Computed values

In experiments on InP (F-43m), the volume is 25.03 Å³/atom (diffraction). GGA-PBE predicts that wurtzite InP has a volume of 26 Å³ per atom.

GGA-PBE gives GeSi<sub>6</sub> (R3m, rhombohedral) a volume of 21 Å³ per atom.

GGA-PBEsol predicts that LaAlPAs (Pmm2, orthorhombic) has a volume of 28 Å³ per atom.

Measurements on Si (Fd-3m) find a volume of 20.02 Å³/atom (diffraction). GFN1-xTB (tight binding) predicts that beta-tin Si has a volume of 17 Å³ per atom.